Compound  Symmetry  System  Functional  Volume per atom [Å³ per atom]  experiment
VO2  Fm-3m  at 6 GPa  PBEsol  8.5  VO2 (P21/c) at ambient pressure: volume 9.84 Å³/atom (diffraction)